Calculated properties

Crystal  Symmetry  Case  Functional  Remark  Result  experiment
SbAs3Te6  Cm  (401) surface  r2SCAN meta-GGA  -  surface energy 0.1 J/m2  -
Rh₄SnSb  #31  -  r2SCAN meta-GGA  -  magnetic moment 0.0 μB/atom  -
SrZn₂O₃  #36  -  r2SCAN0, of the electrons alone, at long wavelengths  -  birefringence 0.021; refractive index 1.818  -
V₂WCr₃  #65  -  r2SCAN meta-GGA  -  density 9.28 g/cm³; energy above competing phases 116 meV/atom; cohesive energy 4.54 eV/atom; states at Fermi level 0.67 per eV per atom  -
Sr₂Ga  #12  -  r2SCAN+rVV10  -  formation energy -0.3 eV/atom  -
(001) TiSn₃O₈ surface  #71  -  r2SCAN meta-GGA  -  surface energy 1.0 J/m2  -
KIrSe2  P-3m1  -  r2SCAN meta-GGA  -  formation energy -0.8 eV/atom  -
Y2N  P-3m1  (01-11) surface  r2SCAN+rVV10  -  surface energy 1.2 J/m2  -
MgZn₄S₅  #82  -  r2SCAN meta-GGA  -  formation energy -1.1 eV/atom  -
YSc₃O₆  #11  -  HSE06 hybrid DFT  -  calculated least direct gap 4.27 eV  -
Nb3Mo  Fm-3m  -  r2SCAN meta-GGA  -  magnetic moment 0.0 μB/atom  -
HfNb₃C₄  #166  -  r2SCAN meta-GGA  -  volume 12 Å³/atom  -
Ce₃SbAs₂  #71  -  r2SCAN+rVV10  the magnetic order is undecided  largest atomic moment 0.97 μB; magnetisation 0.00 T; size of the spin polarisation at Fermi level 0.00 %; lead of parallel spins over the best other order -1 meV per magnetic atom  -
Gd₂NiAs₂  #194  -  r2SCAN meta-GGA  the magnetic order is undecided  largest atomic moment 7.04 μB; magnetisation 0.00 T; size of the spin polarisation at Fermi level 0.00 %; lead of parallel spins over the best other order -2 meV per magnetic atom  -
SrNb₅Se₈  #12  -  r2SCAN meta-GGA  the magnetic order is undecided  magnetic moment 0.0 μB/atom  -
arsenopyrite-type RhP₂  -  -  r2SCAN meta-GGA  -  magnetic moment 0.0 μB/atom  -
Fe5Co4Ge  C2/m  (310) surface  r2SCAN meta-GGA  -  work function 4.4 eV  -
Bi₂Mo₂O₉  #60  -  r2SCANh  -  volume 14 Å³/atom  Bi2Mo2O9 (P21/c): volume = 14.81 Å³/atom (diffraction)
alpha-GaTe  -  -  r2SCAN meta-GGA  -  electronic permittivity by r2SCAN 8.66  electronic permittivity = 6.2
(010) AgZnInSe₃ surface  #8  -  r2SCAN meta-GGA  -  surface energy 0.3 J/m2  -
Tl₂GeS₃  #2  -  HSE06 hybrid DFT  -  volume 29 Å³/atom  -
CuPt-ordered InGaP2  R3m  gap: HSE06, wavelength: 589, thickness: 500  r2SCAN with independent particles and HSE06's gap, at long wavelengths  -  long-wave refractive index by independent particles 2.98; long-wave birefringence by independent particles 0.019  -
(101̄) Ti₆N₅ surface  #12  -  DFT (PBEsol)  -  surface energy 1.8 J/m2  -
CeOs₄B₄  #86  -  Boltzmann equation in r2SCAN  -  share of the lattice thermal conductivity that is tunnelling between modes at 300 K by the Boltzmann equation in r2SCAN 0.93 %; mean width of the phonons, as a share of their frequency, at 300 K by the Boltzmann equation in r2SCAN 0.73 %  -